First-principles data

* 4H-zinc sulfide: G0W0 with spin-orbit coupling computed Eg 3.69 eV; vs measured: band gap 3.85 eV (4H)
* Mg1 Mo2 O4 (Fd-3m): r2SCAN+U computed Eg 3.20 eV
* Lu1 Nb1 O3 (Pnma): HSE06 computed Eg 1.39 eV
* Fe3 Ni1 (Cmmm): r2SCAN computed Eg 0.00 eV
* VWReB6 (R-3m): HSE06 computed Eg 0.00 eV
* As1 Ge3 P3 (Pnma): HSE06 computed Eg 1.45 eV
* Be1 Hg1 Se2 (I-42d): HSE06 computed Eg 1.86 eV
* forsterite (magnesium orthosilicate) (Pnma): r2SCAN+rVV10 computed Eg 5.67 eV; vs measured: band gap 8.4 eV (forsterite, single crystal)
* Cs1 N6 Ta1 W2 (I4_1/amd): r2SCAN computed Eg 1.40 eV
* BaSnIr2O6 (P63/m): HSE06 computed Eg 2.99 eV
* TlSr6Ag3Te14 (P63/mcm): HSE06 computed Eg 1.16 eV
* BaTaNbO6 (P3): r2SCANh computed Eg 5.31 eV
* ilmenite-type TlSbO3 (R-3): HSE06+D3 computed Eg 3.35 eV
* MgPo (P63mc): HSE06 computed Eg 1.90 eV
* Br1 Cu4 Ge2 H1 I4 (P3m1): HSE06+D3 computed Eg 1.01 eV
* HgTa3O7F3 (Amm2): HSE06 computed Eg 1.90 eV
* As6 K1 Rb1 Si6 (Pm): HSE06 computed Eg 1.46 eV
* B6 Mg1 Sc2 (Cmmm): r2SCAN computed Eg 0.00 eV
* Cu3 O19 Ta7 (P6_3/m): HSE06 computed Eg 2.45 eV
* B4 Bi1 Hf2 O12 Tl1 (R-3): r2SCAN computed Eg 4.14 eV
* P12 S5 Sn5 (Pm): HSE06 computed Eg 0.89 eV
* B2 Be1 C1 N4 (Pmn2_1): HSE06 computed Eg 6.83 eV
* HfTiSn2O6 (R3m): HSE06 computed Eg 3.14 eV
* CsNbWO6 (Cc): HSE06 computed Eg 4.45 eV; vs measured: CsNbWO6 (alloy, Fd-3m): band gap 3.5 eV (diffuse reflectance)
* B4 P4 Zn1 (R-3m): r2SCAN computed Eg 0.00 eV
* PbSc2O4 (Pnma): r2SCANh computed Eg 3.60 eV
* PbF2 (lead fluoride) (Fm-3m): HSE06 computed Eg 5.71 eV; vs measured: band gap 5.0 eV (cubic)
* As1 Sb1 Te3 (Pnma): HSE06 computed Eg 0.81 eV
* zincblende zinc oxide: DD-RSH-CAM with spin-orbit coupling computed Eg 3.72 eV; vs measured: band gap 3.27 eV (zinc blende)
* B1 Cu1 F5 (P2_1/c): r2SCAN computed Eg 1.72 eV
* FeTe (iron telluride) (P6_3/mmc): r2SCAN computed Eg 0.00 eV
* CdGa2SiP4 (P-42m): DD-r2SCANH with spin-orbit coupling computed Eg 1.49 eV